Simulation summary

Calculations on Au4In7Sb [P-43m] with PET-OMAD-S (machine-learned potential) yield a lowest zone-center optical phonon frequency (negative if imaginary) of 41.85 cm^-1.

Calculations on tetragonal Ti₃Pd₅ [P4/mmm] (ε_biax = -1.5% in the (001) plane) with HSE06 yield a V/N of 15 A^3/atom.

With LDA, we obtain for rhombohedral Mg₂Ga₃AlO₈ [R3m] an average electron effective mass of 0.29 mₑ.

Calculations on orthorhombic Ba₂NiSi₃ [Pmm2] with SevenNet-l3i5 (machine-learned potential) yield a lowest zone-center optical phonon frequency (negative if imaginary) of 57.81 cm^-1.

With r²SCAN+rVV10, we obtain for rhombohedral niobium ditelluride [R3m] a V/N of 27 A^3/atom. Measurements on NbTe2 (C2/m) find a volume of 26.20 Å³/atom (diffraction).

With HSE06, we obtain for orthorhombic In₄AlPAs₄ [Imm2] a theoretical electronic band gap of 0.9 eV.

With PBEsol, we obtain for hexagonal MgTa₃B₈ [P6/mmm] an average DOS within approximately ±0.4 eV of the Fermi level of 0.242 states/eV per atom, a G_VRH of 199.1 GPa, an E_VRH of 471.6 GPa, an elastic tensor component C11 of 599.1 GPa, an elastic tensor component C12 of 83.99 GPa and an elastic tensor component C13 of 124.6 GPa.

With HSE06+D3(BJ), we obtain for triclinic Sb₂SnSe₅ [P1] ((001) in-plane biaxial strain of -2.4%, no out-of-plane cell relaxation) a theoretical minimum vertical band gap of 2.199 eV.